Computed values

Compound	Space group	System	Method	Remark	Result	measured
B-doped diamond (C) with N_B = 10^18.65 cm⁻³ and T_growth = 1700 °C	-	-	VASP (PBEsol with hybrid band edges)	an upper limit	log10 of the compensating charge density in e/cm³ 12	-
PaOs	Pm-3m	(211) surface	DFT (PBE)	-	WF 3.5 eV	-
orthorhombic K2BeZnP2	Pmmn	-	HSE06 hybrid DFT	-	calculated smallest valence-to-conduction band separation at the same k-point 1.65 eV	-
K4Li2BiSb	Pmma	-	HSE06+D3	-	calculated smallest valence-to-conduction band separation at the same k-point 1.04 eV; mass density 3.28 g/cm³; E_hull (compound itself excluded from the hull) 67 meV atom⁻¹	-
H|Ge4|F with 5×10¹² holes per cm²	-	-	VASP (PBE, rigid bands)	-	Stark shift ΔEg -79 meV; VG 0.00968 V; capacitive equivalent oxide thickness (CET) 1.86 nm	-
glaserite-type K3ScV2O8	-	-	r2SCAN meta-GGA	-	electron polaron level depth (E_CBM − ε_pol) 1.73 eV; electron self-trapping energy 0.60 eV	-
rhombohedral Tl2BrF	R-3m	-	r²SCAN+rVV10	-	net magnetization 0.0 μ_B/atom	-
tetragonal Ru2VSi	P4/mmm	-	r2SCAN meta-GGA	-	formation enthalpy -0.6 eV atom⁻¹	-
r-BN(11-26) surface	R3m	-	r²SCAN+D4	-	surface energy σ 3.2 J m-2	-
SiC: 4H-SiC with 2 N and 1 Si added, structure 1e1d64	-	-	r2SCAN meta-GGA	-	energy referenced to the starting point -5.31 eV	-
W5B2	Cmmm	no spin	r2SCAN meta-GGA	-	formation enthalpy -0.2 eV atom⁻¹	-
monoclinic Rh2VTe4	C2/m	-	r2SCAN meta-GGA	-	net magnetization 0.0 μ_B/atom	-
rock-salt ZrO	Fm-3m	-	DFT (PBE)	-	volume 12 Å3/atom	volume = 12.33 Å³/atom (diffraction)
monoclinic Cu2ScAlO4	C2/m	-	HSE06 hybrid DFT	-	net magnetization 0.0 μ_B/atom	-
rhombohedral AlTeI	R-3m	-	r²SCAN+rVV10	-	volume 35 Å3/atom	-
orthorhombic OsPtSi(101) surface	Pnma	-	r2SCAN meta-GGA	-	surface energy σ 2.1 J m-2	-